Mn4HgSeTe4 (space group I-4)
functional: MACE-MPA-0 (machine-learned potential)
remark: not the ground state
V/N: 32.1 Å3/atom

GeSi4C5 (space group I-4m2), on the lattice of SnSi4C5
functional: r2SCAN0
calculated minimum direct band gap: 3.426 eV

Hf2Sn3S10 (space group P-3m1), +3.6% shear strain between [11-20] and [0001]
functional: DD-r2SCANH+SOC
calculated band-gap energy: 2.19 eV

LuCoPO (space group P4/nmm), -1.5% biaxial strain in the (001) plane
functional: r2SCAN meta-GGA
density of states within about 0.2 eV of the Fermi energy: 0.232 states/eV per atom
spin polarisation in the vicinity of the Fermi level: 38.75 %
maximum spin magnetic moment on a single atom: 0.503 μB
strain energy per atom: 5.303 meV atom⁻¹
average of the two in-plane principal stresses (tension taken as positive): -4.162 GPa

Al5NAs4 (space group R3m)
functional: PET-OMAD-S (machine-learned potential)
remark: without LO-TO splitting
highest-frequency Γ mode without LO–TO splitting: 690 cm-1

Ca2N2S (space group C2/c)
functional: r2SCAN meta-GGA
V/N: 17.4 Å3/atom

BaZnBO3F (space group P-6), +1% biaxial strain in the (11-20) plane
functional: HSE06+BSE
refractive index n at 589 nm with electron-hole interaction: 1.801

Sr2P2O7 (space group C2/m)
functional: r2SCAN meta-GGA
V/N: 14.7 Å3/atom
experiment: Sr2P2O7 (Pna21): volume = 14.42 Å³/atom (diffraction)

stannite-type Cu2ZnSnS4, +2.25% uniaxial strain along [100], other dimensions held
functional: N12
strain energy per atom: 2.479 meV atom⁻¹
σ_uniaxial (tensile > 0): 2.232 GPa

Y4CSeS2 (space group P2/m)
functional: PET-MAD-S 1.6 (machine-learned potential)
Hill shear modulus: 60.27 GPa
E_Hill: 146.2 GPa
VRH Poisson's ratio: 0.213
aggregate compressional wave velocity VP: 5.712 km s⁻¹
polycrystalline shear wave velocity: 3.450 km s⁻¹
Debye temperature ΘD from the average sound velocity: 412.0 K

Al2BP3 (space group P3m1), at 3 GPa
functional: DFT (PBEsol)
remark: without LO-TO splitting
highest-frequency Γ mode without LO–TO splitting: 718 cm-1

monoclinic Ga2S3 (space group Cc), at 8 GPa
functional: r2SCAN+D3(BJ)-ATM
total (electronic + ionic) dielectric constant: 9.7
experiment: Ga2S3 (γ, F-43m) at ambient pressure: static permittivity = 7.5 (298 K, infrared reflectivity)

BaScGeF (space group P4/nmm)
functional: DFT (PBEsol)
Hill shear modulus: 23.05 GPa
E_Hill: 58.76 GPa
C11: 90.59 GPa
C12: 23.37 GPa
C13: 32.22 GPa

Bf-TiB
functional: r2SCAN meta-GGA
V/N: 10.6 Å3/atom
experiment: TiB (Pnma): volume = 10.67 Å³/atom (diffraction)

BaRh3Al2 (space group P6/mmm)
functional: HSE06 hybrid DFT
remark: doubtful: differences from other cells or methods may come from unequal k-meshes, smearings or other settings
density of states within about 0.2 eV of the Fermi energy: 0.288 states/eV per atom

Ti5Rh (space group P4/mmm)
functional: PET-OMAD-S (machine-learned potential)
V/N: 15.8 Å3/atom